First-principles data

formula; space group; method; cell volume per atom [Å³/atom]; experiment
Mn3Fe3Ga2; Pmmm; r2SCAN; 13.1; -
barium scandium indium sulfide Ba2ScInS5; Cmc21, #36; r2SCAN+rVV10; 25.6; -
Rb-struvite (RbMgPO4·6H2O); -; r2SCAN+rVV10; 9.2; volume 9.68 Å³/atom (293 K, diffraction)
Ca3InGa; Cmcm; r2SCAN; 29.7; -
Na2CaNpF8; I-4m2; r2SCAN+U; 13.5; -
AcMoO4Br; C2/m, #12; r2SCAN; 21.5; -
lithium barium plutonium bromide LiBaPu2Br8; P2/m, #10; r2SCAN+rVV10; 34.6; -
CeSe2Br2; P-1; r2SCAN+rVV10; 31.3; -
nickel ruthenium arsenide NiRuAs; P21/m, #11; r2SCAN; 12.9; -
Cr-Co-Ga compound CrCo5Ga4; P4/mmm, #123; r2SCAN; 11.6; -
Fr6I2Br3; C2/m, #12; r2SCAN+rVV10; 58.9; -
RaSiN2; Cmce, #64; r2SCAN; 16.2; -